First-principles data

Neutral antisite gallium on the aluminum sublattice in In2GaAlN4 [I-42m] (32-atom simulation cell) was studied in DFT (PBE), where its computed width of the largest electronic gap close to EF equals 0.560 eV and its computed ε(lowest unoccupied) − ε(highest occupied) equals 0.560 eV.
Within HSE06@PBE, a neutral O vacancy in cristobalite-type BAsO4 [I-4] (30-atom cell) is found to have a computed width of the largest electronic gap close to EF of 4.615 eV and a computed ε(lowest unoccupied) − ε(highest occupied) of 4.615 eV.
As measured, undoped Si (diamond cubic, Fd-3m) has a band gap of 1.1 eV. A neutral silicon self-interstitial in diamond cubic Si (54-atom simulation cell) was studied in SCC-DFTB (tight binding), where its computed width of the largest electronic gap close to EF equals 1.266 eV and its computed ε(lowest unoccupied) − ε(highest occupied) equals 0.000 eV.
In the lab, RuS2 (Pa-3) shows a band gap of 1.38 eV. Within r2SCAN+rVV10, pyrite-type RuS2 [Pa-3] is found to have a computed width of the largest electronic gap close to EF of 0.844 eV and a computed ε(lowest unoccupied) − ε(highest occupied) of 0.844 eV.
Neutral antisite silicon on the nitrogen sublattice (next to 4 Hf) in Hf5SiN8 [F-43m] (28-atom simulation cell) was studied in DFT (PBE), where its computed width of the largest electronic gap close to EF equals 0.324 eV and its computed ε(lowest unoccupied) − ε(highest occupied) equals 0.000 eV.
Within HSE06 hybrid DFT, tin incorporated on the indium sublattice in InAl2P2As [P3m1] (1 out of 4) is found to have a computed width of the largest electronic gap close to EF of 1.810 eV and a computed ε(lowest unoccupied) − ε(highest occupied) of 0.000 eV.
Within DFT (PBEsol), a neutral vacant nitrogen site (site 2 of 3) in Al2B3N5 [C2] (30-atom simulation cell) is found to have a computed width of the largest electronic gap close to EF of 2.138 eV and a computed ε(lowest unoccupied) − ε(highest occupied) of 0.213 eV.
Within DFT (PBEsol), a neutral vacant gallium site in a sheet of GaTe (36-atom simulation cell) is found to have a computed width of the largest electronic gap close to EF of 0.885 eV and a computed ε(lowest unoccupied) − ε(highest occupied) of 0.000 eV.
Within HSE06@PBE, PbSi2C3 [P63mc] is found to have a computed width of the largest electronic gap close to EF of 1.244 eV and a computed ε(lowest unoccupied) − ε(highest occupied) of 1.244 eV.
Within HSE06@PBE, germanium incorporated on the tin sublattice in SnSi5 [C2/m] (1 out of 6) is found to have a computed width of the largest electronic gap close to EF of 0.725 eV and a computed ε(lowest unoccupied) − ε(highest occupied) of 0.725 eV.
A two-dimensional crystal of GeSb2Se2Te2 was studied in HSE06 hybrid DFT, where its computed width of the largest electronic gap close to EF equals 0.709 eV and its computed ε(lowest unoccupied) − ε(highest occupied) equals 0.709 eV.
Ruthenium incorporated on the iridium sublattice in Zr2IrAuSn2 [R3m] (1 out of 4) was studied in DFT (PBEsol), where its computed width of the largest electronic gap close to EF equals 1.164 eV and its computed ε(lowest unoccupied) − ε(highest occupied) equals 0.000 eV.